| Crystal | Symmetry | Case | measured | Theory | Calculated band gap [eV] |
|---|---|---|---|---|---|
| InSe | - | sheet, two layers, turned 180°, Se over Se | - | HSE06 | 1.98 |
| CuAu-ordered GaInP2 | - | - | GaInP2 (alloy, F-43m): band gap 1.9 eV (295 K) | HSE06@PBE | 1.48 |
| Pb2SiGeC4 | No. 156 | SL with (m, n) = (1, 1) | - | GW (G0W0 from PBEsol) | 0.82 |
| SnGeSe4 | No. 164 | SL with (m, n) = (2, 2) | - | PBE+D3 | 0.00 |
| YCu2SiGe | No. 107 | - | - | r²SCAN | 0.00 |
| zirconium disulfide | - | two-dimensional structure | - | HSE06 | 1.90 |
| InGaSeTe | - | sheet | - | LAK | 0.97 |
| antiperovskite lithium oxybromide | - | - | - | GW (G0W0 from PBE) | 6.33 |
| WMoS4 | No. 187 | - | WMoS4 (alloy, P63/mmc): band gap 1.4 eV (photoluminescence at ambient conditions) | GW (G0W0 from PBE) | 1.26 |
| HCaOCl | P63mc | - | - | HSE06@PBE | 6.84 |
| ZrSe2 | P-3m1 | - | band gap 1.18 eV | r²SCAN | 0.32 |
| TiCrN2 | P4/mmm | 1 + 1 superlattice | - | GGA-PBEsol | 0.00 |